compound	space group	case	functional	theoretical band gap [eV]	lab value
LaZnAsO	R-3m, No. 166	-	DFT-HSE06	1.78	LaZnAsO (phase not stated): band gap 1.5 eV (approximate)
A-La$_{2}$O$_{3}$	-	-1.5% uniaxial strain along [1-100]	DFT-HSE06	5.27	unstrained La2O3 (P-3m1): band gap 6.0 eV (indirect, approximate)
K$_{2}$NaSbO$_{4}$	I-4, No. 82	-	DFT-HSE06	4.42	-
rubidium potassium lithium selenide (RbKLi$_{2}$Se$_{2}$)	P4mm, No. 99	+1.5% biaxial strain in the (110) plane	DFT-PBEsol	2.31	-
NbRuIrCo intermetallic	Pmmm, No. 47	at 3 GPa	DFT-HSE06	0.00	-
Pd$_{2}$Cu$_{2}$InSn intermetallic	I4mm, No. 107	-	DFT-HSE06	0.00	-
barium strontium calcium arsenide (Ba$_{2}$SrCa$_{3}$As$_{6}$)	R32, No. 155	-	DFT-HSE06	0.51	-
gallium antimonide (GaSb)	Pa-3, No. 205	-	DFT (LDA)	0.00	GaSb (phase not stated): band gap 0.67 eV (near room temperature)
In$_{3}$AlAs$_{2}$Sb$_{2}$	Cmm2, No. 35	+1% uniaxial strain along [010]	BEEF-vdW	0.00	-
lanthanum bismuth aluminum oxide (LaBiAl$_{2}$O$_{6}$)	R3, No. 146	+3% biaxial strain in the (0001) plane	LDA (VWN)	3.19	-
Ag2GeS3	Cc	+0.5% biaxial strain in the (010) plane	DFT (LDA)	0.37	Ag2GeS3 (Cmc21): optical gap 2.04 eV (extrapolated as for an indirect gap, at an unstated temperature, by diffuse reflectance, on a polycrystalline sample)
β-Ta$_{2}$H	-	-	vdW-DF-cx	0.00	-